RbAsH2 (Pc, #7)
functional: DFT-PBEsol
volume: 19.9 Å³/atom

PbHfS3 (R3c, #161)
functional: r2SCAN+rVV10
volume: 23.6 Å³/atom
measured: PbHfS3 (Pnma): volume = 23.40 Å³/atom (diffraction)

SrOsHgH6 (F-43m, #216)
functional: r2SCAN+rVV10
formation energy: -0.21 eV/atom

LiLaSnGe (Cmcm, #63)
functional: DFT-PBEsol
phonon-limited resistivity at 300 K along the best direction: 21.58 μΩ cm
ratio of the highest to the lowest resistivity by direction: 5.65
phonon-limited resistivity at 77 K by Ziman's formula: 6.23 μΩ cm
rise of the phonon-limited resistivity with temperature at 300 K: 0.35 % per K
Drude lifetime of the electrons at 300 K: 13.6 fs
plasma energy in PBEsol: 3.30 eV

Li4HgP2 (R-3m, #166)
functional: r2SCAN+rVV10
static dielectric constant: 9.4

LaBeON (I2_12_12_1, #24)
functional: DFT (r2SCAN)
magnetic moment: 0.00 μB/atom

LiRhPdGe (F-43m, #216)
functional: DFT (r2SCAN)
magnetic moment: 0.00 μB/atom

ScMoO4 (P-1, #2)
functional: r2SCAN+rVV10
lowest optical vibration at Γ: 151 cm⁻¹
highest vibration at Γ, with the longitudinal shift: 846 cm⁻¹
mean frequency of the polar vibrations: 238 cm⁻¹